Calculated properties

| crystal | symmetry | system | theory | result | measured |
|---|---|---|---|---|---|
| Sb₂Se₃ | Pnma | - | PBE+D3(BJ) | a 11.68 angstrom; b 3.989 angstrom; c lattice constant 11.31 angstrom; D_calc 6.056 g cm⁻³; nearest-neighbor distance averaged over all atoms 2.692 angstrom; shortest Se nearest-neighbour distance 2.641 angstrom | a = 11.781, b = 3.977, c = 11.631 Å (powder X-ray diffraction, on the paper's own axes), density = 5.81 g/cm³ (orthorhombic, 298 K) |
| TiMo3Se4Te4 | P3m1 | - | PBE+D3(BJ) | density of electronic states g(E) within roughly 0.4 eV on either side of the Fermi level 0.332 states/eV per atom | - |
| ordered Cd₀.₅Hg₀.₅S | P3m1 | - | DFT-PBE | calculated minimum direct band gap 0.268 eV | - |
| PdNiCu₂Sn₄ | P3̄m1 | - | DFT-r2SCAN | density of electronic states g(E) within roughly 0.2 eV on either side of the Fermi level 0.346 states/eV per atom | - |
| Na₅CoSO₂ | P4/mmm | (001) in-plane biaxial strain of -0.5% | vdW-DF-cx | max. atomic spin moment m_s 1.700 Bohr magnetons | - |
| NbW₂C₃ | P3m1 | P3m1 site ordering, fraction of unlike pairs = 17% | DFT-r2SCAN | E_f 0.29 eV per atom | - |
| La₅YO₉ | R3 | - | MACE-MPA-0 (machine-learned potential) | E_f -3.60 eV per atom | - |
| Ge2SiC | P3m1 | - | revPBE | calculated band-gap energy 0.00 eV | - |